First-principles data

We ran optB86b-vdW+SOC on Fe3Ge (Pm-3m) (spins up-up-down) and found that its density of states N(E) averaged over approximately E_F ± 0.2 eV is 1.674 states/eV per atom, its largest local magnetic moment (spin contribution) is 1.717 Bohr magnetons, its magnitude of the largest atomic orbital magnetic moment is 0.067 Bohr magnetons and its energy difference E − E(ferromagnetic start) is 189.7 meV per Fe atom. When Fe3Ge (Pm-3m) is measured, the ordered moment is 2.2 μB (for Fe, magnetization and Mossbauer spectroscopy).
We ran DFT (r2SCAN) on Ag3Al4Mg2Pd (P1, triclinic) and found that its mean atomic volume is 17.0 Å3/atom.
We ran MACE-MPA-0 (machine-learned potential) on Cr3Ge (Fm-3m, cubic) and found that its bulk elastic modulus is 151 GPa.
We ran hybrid DFT (HSE06) on ordered K0.5Rb2.5AuBr2 (C2/m, monoclinic) and found that its mean atomic volume is 42.5 Å3/atom.